Simulation summary

crystal; symmetry; case; theory; result; expt.
tetragonal PbTiO3; P4mm; +1.6% biaxial strain in the (001) plane; HSE03; calculated Eg 2.6 eV; -
rutile (TiO₂); -; -; GFN1-xTB (tight binding); volume 9 Å³/atom; volume = 10.39 Å³/atom (300 K, diffraction)
In₂GaAl₄P₇; Imm2; -; DFT (PBE); "lattice parameter a 3.977 angstrom; unit-cell edge length b 27.86 angstrom; c 5.635 angstrom; volumetric mass density 3.320 g/cc; average nearest-neighbor distance 2.407 angstrom; distance from indium to the closest atom in its first coordination shell 2.536 angstrom"; -
InGa₄N₅; R3m; -1.5% biaxial strain in the (0001) plane; PET-OMat-S (machine-learned potential); "E_strain 6.335 meV atom⁻¹; direction-averaged in-plane stress σip (positive for tension) -5.498 GPa"; -